First-principles data

crystal, space group, system, measured, theory, result
LaYTa2O8, C2, +2% biaxial strain in the (001) plane, -, DFT-r2SCAN, calculated smallest valence-to-conduction band gap at the same k-point 4.824 eV
Ca6SO2I6, P-31m, -, -, DFT (LDA), calculated smallest valence-to-conduction band gap at the same k-point 2.538 eV
B4SbAsP2, Pm, "[010], [001] shear strain component = +4.5%", -, evGW0@r2SCAN, calculated smallest valence-to-conduction band gap at the same k-point 1.306 eV
Na2GeN2, C2/m, -, -, DFT-HSE06, calculated smallest valence-to-conduction band gap at the same k-point 1.702 eV
Ruddlesden–Popper Sr3Ti2O7, I4/mmm, -, -, DFT-HSE06, calculated smallest valence-to-conduction band gap at the same k-point 3.716 eV
Cs2ZnSi, Cmcm, (001)-plane biaxial strain: -3%, -, BEEF-vdW, calculated smallest valence-to-conduction band gap at the same k-point 0.765 eV
Ca2OS, I-42d, -, -, DFT-r2SCAN, calculated smallest valence-to-conduction band gap at the same k-point 3.933 eV
TlAuCdS2, P2/c, -, -, GW (G₀W₀@r2SCAN), calculated smallest valence-to-conduction band gap at the same k-point 2.166 eV
CdZn7S5Se3, P3m1, -, -, DFT-HSE06, calculated smallest valence-to-conduction band gap at the same k-point 2.418 eV
TiS2, C2/m, -, -, vdW-DF2, calculated smallest valence-to-conduction band gap at the same k-point 0.763 eV
CsAuSe2, P4/mbm, at 1 GPa, -, DFT-HSE06, calculated smallest valence-to-conduction band gap at the same k-point 2.158 eV; harmonic mean of the directional hole effective masses 1.046 m₀
CsSbN2, Fd-3m, -, -, evGW0@r2SCAN, calculated smallest valence-to-conduction band gap at the same k-point 1.704 eV
GeClBr, C2/m, -, -, DSH, calculated smallest valence-to-conduction band gap at the same k-point 4.080 eV
Zn6STe5, P3m1, -, -, DFT-HSE06, calculated smallest valence-to-conduction band gap at the same k-point 1.442 eV
InGeS3, C2/m, -, -, GW (G₀W₀@HSE06), calculated smallest valence-to-conduction band gap at the same k-point 2.429 eV
Ne, Fm-3m, -, "Ne (Fm-3m): band gap 21.58 eV (at an unstated temperature, by optical transmission, on a film)", HSE06+D3, calculated smallest valence-to-conduction band gap at the same k-point 14.65 eV
NaScS2, R-3m, -1.5% axial strain in the [11-20] direction, -, DFT-HSE06, calculated smallest valence-to-conduction band gap at the same k-point 3.539 eV
Rb2InBiBr6, Fm-3m, -, -, GW (G₀W₀@r2SCAN), calculated smallest valence-to-conduction band gap at the same k-point 1.629 eV; median optical transition energy 4.072 eV
SiBr4, I-43m, at 2 GPa, -, r2SCAN+D3(BJ), calculated smallest valence-to-conduction band gap at the same k-point 4.315 eV
Cs2CuAuC4, P4/mmm, -, -, BEEF-vdW, calculated smallest valence-to-conduction band gap at the same k-point 2.025 eV
CsNbI5Cl, P1, -, -, DFT-HSE06, calculated smallest valence-to-conduction band gap at the same k-point 1.326 eV
B-Ta2O5, -, "(001)-plane biaxial strain: +1.5%, cell clamped out of plane", "unstrained Ta2O5 (Amm2): band gap 4.0 eV (powder, diffuse reflectance)", DFT-HSE06, calculated smallest valence-to-conduction band gap at the same k-point 4.673 eV; strain energy 5.676 meV per atom; mean in-plane stress (negative in compression) 5.400 GPa
Pb4Se3Te, P4mm, -, -, HLE17, calculated smallest valence-to-conduction band gap at the same k-point 0.915 eV
BaGeSi, P213, -, -, DFT-r2SCAN, calculated smallest valence-to-conduction band gap at the same k-point 0.292 eV
rhombohedral BiAlO3, -, (11-20)-plane biaxial strain: +1%, -, PBEsol+D3(BJ), calculated smallest valence-to-conduction band gap at the same k-point 3.001 eV
beta-Bi2O3, -, -, "band gap 2.58 eV (β, tetragonal)", DFT-HSE06, calculated smallest valence-to-conduction band gap at the same k-point 2.822 eV
chalcopyrite AgAlTe2, -, "(100)-plane biaxial strain: +3%, cell clamped out of plane", unstrained AgAlTe2 (I-42d): band gap 2.35 eV, DFT-r2SCAN, calculated smallest valence-to-conduction band gap at the same k-point 1.445 eV
NO2, P21/c, -, -, HSE06+D3(BJ), calculated smallest valence-to-conduction band gap at the same k-point 4.228 eV
PbGe4O9, C2, +3.6% axial strain in the [100] direction, -, DFT-r2SCAN, calculated smallest valence-to-conduction band gap at the same k-point 4.354 eV
ordered BaCl1.5Br0.5, P-3m1, -, -, SCAN0, calculated smallest valence-to-conduction band gap at the same k-point 5.974 eV
C5H10N2O5, C2/c, -, -, GW (G₀W₀@PBEsol), calculated smallest valence-to-conduction band gap at the same k-point 8.013 eV
Hg2GaAlCl4, Cm, -, -, DD-r2SCANH, calculated smallest valence-to-conduction band gap at the same k-point 2.069 eV